Simulation summary

SnCuZr (P6₃mc) was studied in DFT (LDA) (remark: without LO-TO splitting), where its highest phonon wavenumber at q = 0 (without LO–TO splitting) equals 230 cm^-1.
Within PET-OMAD-S (machine-learned potential), Cd₄S₃Te (Cm) (-1.5% uniaxial strain along [100]) (remark: without LO-TO splitting) is found to have a highest phonon wavenumber at q = 0 (without LO–TO splitting) of 281 cm^-1.
Hg₇Se₆Te (R3m) (on the lattice of Cd7Se6Te) was studied in MACE-MPA-0 (machine-learned potential) (remark: without LO-TO splitting), where its highest phonon wavenumber at q = 0 (without LO–TO splitting) equals 161 cm^-1.
Ti₄N₃ (Cmmm) was studied in DFT-PBEsol (remark: without LO-TO splitting), where its highest phonon wavenumber at q = 0 (without LO–TO splitting) equals 644 cm^-1.
In₃MgBa (I4̄m2) (+1% biaxial strain in the (001) plane) was studied in DFT-HSE06 (remark: without LO-TO splitting), where its highest phonon wavenumber at q = 0 (without LO–TO splitting) equals 188 cm^-1.
GaB₃N₃P (R3m) was studied in DFT-PBEsol (remark: without LO-TO splitting), where its highest phonon wavenumber at q = 0 (without LO–TO splitting) equals 1165 cm^-1.
Rb₂TeCl₄I₂ (I4/m) (on the lattice of Cs2TeCl4I2) was studied in DFT-r2SCAN (remark: without LO-TO splitting), where its highest phonon wavenumber at q = 0 (without LO–TO splitting) equals 258 cm^-1.
AlLaCl₆ (Fm3̄m) was studied in PET-MAD-S 1.6 (machine-learned potential) (remark: without LO-TO splitting), where its highest phonon wavenumber at q = 0 (without LO–TO splitting) equals 372 cm^-1.
Within PET-OMat-S (machine-learned potential), MoLiRb₂F₆ (Fm3̄m) (remark: without LO-TO splitting) is found to have a highest phonon wavenumber at q = 0 (without LO–TO splitting) of 488 cm^-1.
Experimentally, TaAs (I41md) has a highest zone-centre phonon of 260.9 cm⁻¹ (non-centrosymmetric body-centred tetragonal, single crystal, 300 K, polarized Raman scattering). Within HSE12s, tantalum arsenide (TaAs) (I4₁md) (remark: without LO-TO splitting) is found to have a highest phonon wavenumber at q = 0 (without LO–TO splitting) of 265 cm^-1.
Within optB88-vdW, TiClI₃ (P6₃mc) (at 6 GPa) (remark: without LO-TO splitting) is found to have a highest phonon wavenumber at q = 0 (without LO–TO splitting) of 468 cm^-1.
In the lab, MgSiO3 (R-3) at ambient pressure shows a highest zone-centre phonon of 802 cm⁻¹ (powder, 293 K, Raman spectroscopy). HP-clinoenstatite magnesium metasilicate (at 4 GPa) was studied in PET-MAD-S 1.6 (machine-learned potential) (remark: without LO-TO splitting), where its highest phonon wavenumber at q = 0 (without LO–TO splitting) equals 1065 cm^-1.
Within DFT-PBEsol, HgNa₂Se₂ (I4/mmm) (remark: without LO-TO splitting) is found to have a highest phonon wavenumber at q = 0 (without LO–TO splitting) of 257 cm^-1.
Within vdW-DF2, Sn₂BaO₃ (C2/c) (remark: without LO-TO splitting) is found to have a highest phonon wavenumber at q = 0 (without LO–TO splitting) of 506 cm^-1.
phi-In₂Ag (I4/mcm) (-3% biaxial strain in the (001) plane) was studied in DFT-HSE06 (remark: without LO-TO splitting), where its highest phonon wavenumber at q = 0 (without LO–TO splitting) equals 161 cm^-1.
Within DFT-HSE06, LaAcRb₂Se₄ (P2/m) (remark: without LO-TO splitting) is found to have a highest phonon wavenumber at q = 0 (without LO–TO splitting) of 154 cm^-1.
Within DFT-r2SCAN, ZnHgMgTe₃ (Pmm2) (remark: without LO-TO splitting) is found to have a highest phonon wavenumber at q = 0 (without LO–TO splitting) of 291 cm^-1.
Ag₄O₃ (I4₁/amd) (on the lattice of Cu4O3) was studied in DFT-PBEsol (remark: without LO-TO splitting), where its highest phonon wavenumber at q = 0 (without LO–TO splitting) equals 896 cm^-1.
AlBAs₂ (P4̄m2) (+1.5% biaxial strain in the (001) plane) was studied in DFT-HSE06 (remark: without LO-TO splitting), where its highest phonon wavenumber at q = 0 (without LO–TO splitting) equals 630 cm^-1.
indium phosphate (InPO₄) (Cmmm) was studied in DFT-HSE06 (remark: without LO-TO splitting), where its highest phonon wavenumber at q = 0 (without LO–TO splitting) equals 899 cm^-1.
Within DFT-r2SCAN, GaIn₃SeS₃ (Pm) (-2% biaxial strain in the (001) plane) (remark: without LO-TO splitting) is found to have a highest phonon wavenumber at q = 0 (without LO–TO splitting) of 343 cm^-1.
GaTiB (P6̄m2) was studied in MACE-MPA-0 (machine-learned potential) (remark: without LO-TO splitting), where its highest phonon wavenumber at q = 0 (without LO–TO splitting) equals 631 cm^-1.
Zr2CuGe (P4/mmm) (on the lattice of Ti2CuGe) was studied in DFT-PBEsol (remark: without LO-TO splitting), where its highest phonon wavenumber at q = 0 (without LO–TO splitting) equals 322 cm^-1.
BaGeTe2 (R-3m) was studied in PET-MAD-S 1.6 (machine-learned potential) (remark: without LO-TO splitting), where its highest phonon wavenumber at q = 0 (without LO–TO splitting) equals 140 cm^-1.